DFT results

| Compound | Symmetry | Case | observed | Functional | Remark | Computed band gap [eV] |
|---|---|---|---|---|---|---|
| trigonal ordered Sn0.5Si0.375Ge0.125 | P3m1, no. 156 | +1.5% biaxial strain in the (0001) plane, other dimensions held | - | HSE06 hybrid DFT | - | 0.6 |
| NaSbS2 | C2/m | +3% biaxial strain in the (001) plane, other dimensions held | unstrained NaSbS2 (monoclinic, C2/c): band gap 1.73 eV (powder, 300 K, UV-Vis diffuse reflectance) | HSE06@PBE | - | 0.9 |
| L12 TiIr3 | Pm-3m | - | - | TPSS | - | 0.0 |
| tetragonal InBi (indium monobismuthide) | P4/mmm, no. 123 | - | - | HSE06 hybrid DFT | - | 0.0 |
| orthorhombic GeH4 (germanium tetrahydride) | P212121, no. 19 | - | - | HSE06 hybrid DFT | - | 7.2 |
| orthorhombic IrCo2Cu2Al | Imm2, no. 44 | - | - | HSE06 hybrid DFT | - | 0.0 |
| tetragonal Be2CdZnSe4 | I-42m, no. 121 | - | - | r2SCAN meta-GGA | - | 2.5 |
| triclinic CH3N3O2Se | P-1, no. 2 | at 4 GPa | - | DSH | - | 6.7 |
| NiAs-type PtSn | - | - | band gap 0 eV (B8_1, a metal, no gap) | HSE06 hybrid DFT | - | 0.0 |
| tetragonal Ni12AlBi3 | P4/mmm, no. 123 | - | - | WC | - | 0.0 |
| Cu3Au-type PtNi3 | - | +1% biaxial strain in the (111) plane | - | PBEsol+SOC | - | 0.0 |
| rhombohedral MgAlInSiO6 | R3, no. 146 | - | - | GGA-PBEsol | - | 3.5 |
| Ag2BiSbSe4 | Cmme | - | - | HSE06 hybrid DFT | - | 0.0 |
| tetragonal ZrGeO4 (zirconium orthogermanate) | P-4m2, no. 115 | - | - | HSE06@PBE | - | 2.6 |
| hexagonal WN (tungsten mononitride) | P63mc, no. 186 | -0.8% biaxial strain in the (0001) plane | - | SCAN | - | 0.0 |
| orthorhombic ordered Mg0.5Cd0.5Te | Amm2, no. 38 | - | - | revM11 | - | 6.3 |
| orthorhombic Mg3TeSe2 | Immm, no. 71 | -1% biaxial strain in the (010) plane | - | RS-DDH | - | 1.6 |
| orthorhombic Cd3BaO4 | Cmmm, no. 65 | - | - | HSE06 hybrid DFT | doubtful | 0.8 |
| triclinic C12H4F4At2O2 | P-1, no. 2 | - | - | HSE06+D3(BJ) | - | 1.8 |
| trigonal ordered In0.5Ga0.5As | P3m1, no. 156 | - | In0.5Ga0.5As (alloy, F-43m): band gap 0.81 eV | rSCAN | doubtful: the gap is so narrow that the bands may be crossed or inverted | 0.1 |
| CaIrAu | Imma | - | - | HSE06 hybrid DFT | - | 0.0 |
| trigonal Cu7Si2 | P-3m1, no. 164 | at 6 GPa | - | HSE06 hybrid DFT | - | 0.0 |
| WB2 | R-3m | - | WB2 (P63/mmc): band gap 0 eV (metallic, no gap) | HSE06 hybrid DFT | - | 0.0 |
| beta-krypton(II) fluoride | - | at 1 GPa | - | HSE06+D3 | - | 5.1 |